DFT results

Q: What does DFT (PBEsol) give for the (11-20) CHfNTi surface in R3m (7.9 Å thin film) (remark: doubtful: it includes the strain energy of another functional's geometry)?
A: The surface formation energy is 3.43 J/m2.

Task: estimate the optB88-vdW result for a sheet of NbS4W in Cm (thickness of 2 layers).
Answer: cleaving energy 0.55 J/m2

Task: estimate the WC result for a neutral missing In atom (v(In)) (site 3 of 3) in As2In6P3Sb in P-4m2 (periodic cell with 24 atoms) (remark: doubtful).
Answer: total spin magnetic moment of the cell 0.496 μB and maximum local spin moment 0.070 μB

Q: What does PET-OMat-S (machine-learned potential) give for the (11-20) ordered Ga0.5Al0.5As0.5Sb0.5 surface in P3m1 (8.4 Å thin film)?
A: The surface formation energy is 0.45 J/m2.

Task: estimate the DFT (PBE) result for a Hf-on-Y substitution (Hf(Y)) in M-O4TaY in C2/c (1/4 substitution) (remark: doubtful).
Answer: substitution energy 2.25 eV

Q: What does revPBE+D3 give for the (11-20) GaInO4Zn surface in R3m (8.3 Å thin film)?
A: The computed direct gap Eg,dir is 1.716 eV.
In experiments on bulk GaInO4Zn (R-3m), the band gap is 3.27 eV (powder, optical gap).

Task: estimate the TPSS result for a neutral C interstitial in Nb2SC MAX phase in P63/mmc (32-atom cell).
Answer: D(E) averaged from about 0.4 eV below to about 0.4 eV above EF 0.394 states/eV per atom

Q: What does DFT (PBEsol) give for a Sn-on-Bi substitution (Sn(Bi)) in a sheet of BiS3Sb (1/4 substitution)?
A: The substitution energy is 0.20 eV.

Q: What does PBE+D3(BJ) give for AsF4H16P3 in Cm (remark: doubtful)?
A: The mh* (harmonic average over directions) is 4.323 m₀.

Q: What does r2SCAN meta-GGA give for a Si-on-B substitution (Si(B)) in B2MgO6Sn in R-3 (x_Si = 12.5%)?
A: The computed width of the largest electronic gap close to EF is 3.963 eV and the computed energy separation between the highest filled and lowest empty states is 0.000 eV.

Q: What does PET-OMAD-S (machine-learned potential) give for ScAl4GaN6 in Cm?
A: The isotropic shear modulus μ (Hill approximation) is 170.6 GPa, the aggregate Young's modulus Y (VRH) is 412.8 GPa, the largest normal-mode wavenumber at the simulation cell's Brillouin-zone center is 763.0 cm-1, the enthalpy of mixing ΔH_mix from the C2/m end members Sc5GaN6 and Al5GaN6 is 49.72 meV per atom, the polycrystalline Poisson's ratio ν (Hill average) is 0.210 and the longitudinal sound speed in the polycrystalline material is 9.920 km/s.

Q: What does DFT (PBE) give for a sheet of ordered CrI0.5ClBr1.5?
A: The mh* (harmonic average over directions) is 3.393 m₀ and the maximum local spin moment is 2.771 μB.

Task: estimate the DFT-LDA result for MoS8SnW2 in Pmm2 (remark: doubtful: it includes the strain energy of another functional's geometry).
Answer: enthalpy of mixing ΔH_mix from the P-6m2 end members WMoS4 and WSnS4 92.95 meV per atom

Task: estimate the r²SCAN+D3(BJ) result for ordered Zn0.75Cd0.25Cl2 in R-3m.
Answer: formation energy -1.36 eV atom⁻¹

Task: estimate the MACE-MPA-0 (machine-learned potential) result for a neutral Se vacancy (site 3 of 3) in W2SSe3 in P3m1 (24-atom cell, from the pure elements) (remark: doubtful: it includes the strain energy of another functional's geometry).
Answer: defect formation energy 2.11 eV

Q: What does r2SCAN meta-GGA give for the (010) Ba2LaO6Ta surface in C2/m (6.0 Å thin film)?
A: The VBM depth below vacuum is 4.70 eV.

Q: What does HSE06 hybrid DFT give for a sheet of IPTi in P3m1 (thickness of 2 layers) (remark: doubtful: the step to a band edge, which was taken from another method's bands, may not hold here)?
A: The computed band gap Eg is 0.45 eV.

Q: What does r²SCAN+D4 give for the (11-20) ordered AlP0.5As0.5 surface in R3m (3.9 Å thin film) (remark: doubtful: it includes the strain energy of another functional's geometry)?
A: The surface formation energy is 0.84 J/m2.

Q: What does PBE0@PBE give for HfSSe3Sn in P3m1?
A: The computed width of the largest electronic gap close to EF is 1.700 eV and the computed energy separation between the highest filled and lowest empty states is 1.700 eV.

Q: What does DFT (PBE) give for Ge5SiTa3 in C2 (remark: doubtful: it includes the strain energy of another functional's geometry)?
A: The enthalpy of mixing ΔH_mix from the P6222 end members TaSi2 and TaGe2 is 12.69 meV per atom.

Task: estimate the DFT (PBEsol) result for ordered ScHf0.5Zr0.5Co2In in Amm2 (remark: doubtful: it includes the strain energy of another functional's geometry).
Answer: enthalpy of mixing ΔH_mix from the Cmmm end members ScZrCo2In and ScHfCo2In 0.224 meV per atom

Task: estimate the DFT (PBE) result for a Mo-on-Ti substitution (Mo(Ti)) (next to 2 C and 4 N) in CN4Ti5 in I4/m (1/15 substitution).
Answer: substitution energy 2.59 eV

Q: What does CHGNet 0.3.0 (machine-learned potential) give for the (0001) Fe3Mo surface in P63/mmc (6.1 Å thin film)?
A: The surface formation energy is 1.47 J/m2.

Task: estimate the SevenNet-0 (machine-learned potential) result for a neutral missing Zn atom (v(Zn)) in Mg2O3Zn in P21/m (24-atom cell, chemical potentials of the pure elements).
Answer: defect formation energy 4.84 eV